α-cristobalite SiO2 [P43212], at 2.5 GPa / PET-MAD-S 1.6 (machine-learned potential) / cell volume per atom 12.6 A^3/atom; vs experiment: SiO2 (P41212) at ambient pressure: volume = 14.40 Å³/atom (338 K, diffraction)
PtSnSe4, freestanding sheet / HSE06 / valence band maximum below the vacuum level 6.12 eV
cubic TaBiBa2O6 [Fm-3m], uniaxial [001] strain of +1.5%, laterally clamped / GGA-PBEsol / direction-averaged hole mass mh (harmonic mean) 0.363 m₀
orthorhombic Re3B [Cmcm], at a pressure of 4 GPa / WC / cell volume per atom 12.2 A^3/atom; vs experiment: Re3B (Cmcm) at ambient pressure: volume = 12.21 Å³/atom (diffraction)
Al [Fm-3m], at 9 GPa / GGA-PBEsol / calculated Eg 0.00 eV; vs experiment: Al (Fm-3m) at ambient pressure: band gap = 0 eV (a metal, no gap)
rhombohedral TaLi2SbO6 [R-3] / GGA-PBE / θD^el 597.1 K
trigonal ordered Ta0.25Nb0.75N [P3m1], at a pressure of 6 GPa / PW91 / electronic DOS in a window of about ±0.2 eV centered on the Fermi energy 0.531 states/eV per atom
monoclinic CrHg2O4 [C2/c] / GGA-PBEsol / conduction-band effective mass 0.69 m₀
trigonal GeTi3O8 [P312], uniaxial strain ε = -4.5% along [0001] / r²SCAN (remark: without LO-TO splitting) / highest optical phonon frequency at Γ 1074 1/cm
trigonal Al5InN6 [P3m1], (0001)-plane biaxial strain: -0.8% / LDA / strain-induced change in total energy 2.181 meV/atom / direction-averaged in-plane stress σip (positive for tension) -3.486 GPa
tetragonal ZnPbTe2 [I4/mcm], at a pressure of 1 GPa / GGA-PBEsol / cell volume per atom 26.5 A^3/atom
monoclinic PtAs2 [C2/c] / LDA / conduction-band effective mass 0.11 m₀
rhombohedral BiSb3Se3Te3 [R3m] / SevenNet-0+D3(BJ) (machine-learned potential) (remark: without LO-TO splitting) / highest optical phonon frequency at Γ 171 1/cm
hexagonal WO3 [P6/mmm] / LDA / bulk modulus B 194 GPa; vs experiment: WO3 (P21/c): bulk modulus = 27 GPa
TlGaTe2 [I4/mcm] / HSE06@PBE / calculated Eg (direct) 0.921 eV
B1 LiH, (111)-plane biaxial strain: -2% / GW (G₀W₀@PBE) / calculated Eg (direct) 4.798 eV
La3AlO6 [P3m1] / SevenNet-0 (machine-learned potential) (remark: without LO-TO splitting) / highest optical phonon frequency at Γ 690 1/cm
trigonal ZrHf2C3 [P-3m1] / PW91 / electronic DOS in a window of about ±0.2 eV centered on the Fermi energy 0.142 states/eV per atom
orthorhombic Cu2CsCl3 [Cmcm], (001)-plane biaxial strain: +4.5% / SevenNet-l3i5 (machine-learned potential) / cell volume per atom 29.0 A^3/atom; vs experiment: unstrained Cu2CsCl3 (Cmcm): volume = 26.32 Å³/atom (diffraction)
monoclinic Ag2Li [P2/m], uniaxial strain ε = +0.5% along [010] / LDA / calculated Eg 0.00 eV
rutile HfO2 [P42/mnm] / PET-OMat-S (machine-learned potential) / cell volume per atom 12.7 A^3/atom; vs experiment: HfO2 (P21/c): volume = 11.53 Å³/atom (diffraction)
orthorhombic NiPdPtFe [Pmmm], (010)-plane biaxial strain: -2.4% / SevenNet-0 (machine-learned potential) / strain-induced change in total energy 6.729 meV/atom / direction-averaged in-plane stress σip (positive for tension) -3.474 GPa
tetragonal Bi2Pt [I4/mmm] / PBE+D3(BJ) / cell parameter a 3.394 Å / c 12.62 Å / density ρ 14.00 g/cm³ / mean nearest-neighbour (NN) spacing 2.971 Å / shortest bond length from Bi to its first coordination sphere 2.971 Å / maximum first-shell bond length around bismuth 2.971 Å; vs experiment: Bi2Pt (pyrite, Pa-3): density = 13.526 g/cm³ (298 K)
WS2, sheet, +1% uniaxial strain along a shortest lattice vector / GFN1-xTB (tight binding) / calculated Eg (direct) 2.092 eV
cubic SnSTe [F-43m] / GGA-PBE / cell volume per atom 29.7 A^3/atom
Ti4CrN5 [Immm] / vdW-DF2 / enthalpy of formation -1.71 eV/atom
rhombohedral CdS [R3m], initial space group R3m, form 2 / r²SCAN (remark: doubtful: it includes the strain energy of another functional's geometry) / E − E(R3m, form 1) 0.46 meV/atom
tetragonal FeNdLaO4 [I4mm] / SevenNet-0 (machine-learned potential) / cell volume per atom 14.7 A^3/atom
orthorhombic ordered FeGe1.5Si0.5 [Fmm2] / GGA-PBEsol / enthalpy of formation -0.21 eV/atom
PdIn3 [P63/mmc] / GGA-PBE (remark: doubtful: it includes the strain energy of another functional's geometry) / enthalpy of formation -0.08 eV/atom
cubic ordered Rb0.5K0.5CaF3 [Fm-3m] / r²SCAN / cell volume per atom 17.5 A^3/atom
rhombohedral SnZrCa2O6 [R3m] / GGA-PBEsol / calculated Eg 3.55 eV